When Na2Ag3Cl5 in C2/m (-2% biaxial strain in the (100) plane) is calculated with PBEsol, the cell volume per atom is 20.5 Å^3/atom. When Ag1 Co1 Cu3 in Imm2 is calculated with MACE-MPA-0 (machine-learned potential), the cell volume per atom is 13.1 Å^3/atom. We ran PET-OMAD-S (machine-learned potential) on Ag1 Hg1 S1 in Cmcm (remark: doubtful: it relaxed to a cell whose proportions differ from the given one's by over 8%) and found that its cell volume per atom is 24.3 Å^3/atom. When F2 In2 Mg1 N2 in F$\bar{4}$3m is calculated with r2SCAN, the cell volume per atom is 14.5 Å^3/atom. We ran PBE+D3 on AgCuO in Cmme and found that its cell volume per atom is 15.6 Å^3/atom. When cadmium diphosphide (CdP$_{2}$) in I4$_{1}$22 is calculated with r2SCAN, the cell volume per atom is 22.4 Å^3/atom. When CdP2 (Pna21) is measured, the volume is 23.07 Å³/atom (diffraction). When C1 F1 La1 Pr1 in R3m is calculated with PBEsol, the cell volume per atom is 17.7 Å^3/atom. We ran PBEsol on M'-LuTaO4 in P2/c (-1% uniaxial strain along [010]) and found that its cell volume per atom is 11.7 Å^3/atom. When unstrained LuTaO4 (P2/c) is measured, the volume is 11.92 Å³/atom (diffraction). When C7 Ge1 Sn8 in P3m1 is calculated with rev-vdW-DF2, the cell volume per atom is 17.6 Å^3/atom. When BaCaVO4 in I4mm (-3% biaxial strain in the (100) plane) is calculated with PET-OMat-S (machine-learned potential), the cell volume per atom is 13.9 Å^3/atom. When Ga3Te2S in I4/mmm (at 3 GPa) is calculated with PBEsol, the cell volume per atom is 21.4 Å^3/atom. We ran GFN1-xTB (tight binding) on bcc niobium (at 2 GPa) and found that its cell volume per atom is 18.7 Å^3/atom. In the lab, Nb (Im-3m) at ambient pressure shows a volume of 17.98 Å³/atom (diffraction). When Pb2 Se3 Sn1 in Immm is calculated with r2SCAN, the cell volume per atom is 28.8 Å^3/atom. When Al2 As2 Ga1 P1 in I$\bar{4}$m2 (+2% biaxial strain in the (001) plane) is calculated with GFN1-xTB (tight binding), the cell volume per atom is 22.5 Å^3/atom. We ran MACE-MPA-0 (machine-learned potential) on La2MnCoSi2 in P-4m2 (+3.6% uniaxial strain along [110]) and found that its cell volume per atom is 20.8 Å^3/atom. We ran PBE on Cd4S3Se in R3m and found that its cell volume per atom is 27.0 Å^3/atom. We ran PBE on calcite-type aluminum orthoborate and found that its cell volume per atom is 8.2 Å^3/atom. In experiments on AlBO3 (R-3c), the volume is 7.91 Å³/atom (diffraction). When Al2PSb in R3m (+0.5% biaxial strain in the (0001) plane) is calculated with MACE-MPA-0 (machine-learned potential), the cell volume per atom is 24.9 Å^3/atom. When ordered Al$_{0.75}$In$_{0.25}$P in Amm2 (+2.25% uniaxial strain along [100]) is calculated with AM05, the cell volume per atom is 22.1 Å^3/atom. When Br1 Cu2 K1 P1 in I4mm (at 2 GPa) is calculated with PET-OMat-S (machine-learned potential), the cell volume per atom is 20.8 Å^3/atom. When rock-salt calcium sulfide in Fm$\bar{3}$m is calculated with PBE, the cell volume per atom is 23.4 Å^3/atom. Experiment gives it a volume of 23.03 Å³/atom (diffraction). When alpha-sodium hydroxide (at 6 GPa) is calculated with PBE, the cell volume per atom is 9.1 Å^3/atom. Measurements on NaOH (P21/m) at ambient pressure find a volume of 10.98 Å³/atom (diffraction). We ran PET-OMat-S (machine-learned potential) on Th1 Zn2 in P6/mmm and found that its cell volume per atom is 21.7 Å^3/atom. In experiments on it, the volume is 21.23 Å³/atom (diffraction). When copper cobalt tin selenide (Cu$_{2}$CoSnSe$_{4}$) in Fmm2 (at 1.5 GPa) is calculated with PBEsol, the cell volume per atom is 21.4 Å^3/atom. Measurements on Cu2CoSnSe4 (I-42m) at ambient pressure find a volume of 22.72 Å³/atom (diffraction). We ran rev-vdW-DF2 on boron nitride (BN) in P$\bar{6}$m2 (started as P-6m2) and found that its cell volume per atom is 8.8 Å^3/atom. Experiment gives BN (F-43m) a volume of 5.91 Å³/atom (diffraction). We ran PBEsol on alpha-quartz SiO2 in P3221 and found that its cell volume per atom is 12.8 Å^3/atom. As measured, SiO2 (P3221) has a volume of 12.58 Å³/atom (diffraction). We ran PBEsol on Al1 Si2 Y2 in Immm (-0.75% biaxial strain in the (001) plane) and found that its cell volume per atom is 19.6 Å^3/atom. As measured, unstrained Al1 Si2 Y2 (Immm) has a volume of 20.17 Å³/atom (diffraction). When ordered PdSi$_{0.5}$Ge$_{0.5}$ in Pmc2$_{1}$ is calculated with PBEsol, the cell volume per atom is 15.4 Å^3/atom. When WP2 in C2/m is calculated with MACE-MPA-0 (machine-learned potential), the cell volume per atom is 14.9 Å^3/atom. In experiments on it, the volume is 14.60 Å³/atom (diffraction). When Co6 Ni1 Pt1 in P$\bar{6}$m2 (-0.8% uniaxial strain along [0001]) is calculated with EAM (force field), the cell volume per atom is 11.3 Å^3/atom. We ran LDA on hexagonal gallium telluride in P6$_{3}$/mmc and found that its cell volume per atom is 28.7 Å^3/atom. In the lab, GaTe (C2/m) shows a volume of 29.94 Å³/atom (diffraction). When Ti4CN3 in Cmmm (+0.5% biaxial strain in the (100) plane) is calculated with PBEsol, the cell volume per atom is 9.5 Å^3/atom.